First-principles data

Within hybrid DFT (HSE06), the (010) surface of InAl4PAs4 (Cm) (4.0 Å film) is found to have a computed minimum direct band gap of 2.792 eV. Within hybrid DFT (HSE06), Ga₅N₂PAs₂(112̄0) (R3m) (7.3 Å film) is found to have a computed minimum direct band gap of 1.671 eV. Within DFT (LDA), GaO(100) (Immm) (9.8 Å film) is found to have a computed minimum direct band gap of 0.697 eV. TlAgO₂(112̄0) (R3̄m) (6.9 Å film) was studied in MGGAC, where its computed minimum direct band gap equals 0.354 eV. Within r2SCAN+D4, α-Cu₂BaS₂(001) (10.2 Å film) is found to have a computed minimum direct band gap of 0.830 eV. When bulk Cu2BaS2 (α, Pnma) is measured, the band gap is 2.3 eV. Within r2SCAN+D3(BJ), a two-dimensional crystal of LaOAt (P4/nmm) (2 layers) is found to have a computed minimum direct band gap of 3.482 eV. NbBiBa₂O₆(010) (C2/m) (12.0 Å film) was studied in r2SCAN+rVV10, where its computed minimum direct band gap equals 2.885 eV. In the lab, NbBiBa2O6 (double perovskite, R-3) shows a smallest direct gap of 3.24 eV (film, UV-vis transmission and reflection). IrRbTe₂ (R3̄m) was studied in hybrid DFT (HSE06), where its computed minimum direct band gap equals 1.654 eV and its mh* (harmonic average over directions) equals 0.600 m_0. A slab model of the (110) surface of Bi₃SbS₆ (about 8 Å thick (on the ordered crystal's own axes)) was studied in HSEsol, where its computed minimum direct band gap equals 1.228 eV. Within DFT (PBEsol), Hg₂Cd₂STe₃(112̄0) (R3m) (9.0 Å film) is found to have a computed minimum direct band gap of 0.934 eV. InScSe₂ (R3̄m) was studied in TASK, where its computed minimum direct band gap equals 1.433 eV. CsBr₃(010) (Pnma) (6.5 Å film) was studied in HISS+SOC, where its computed minimum direct band gap equals 3.834 eV.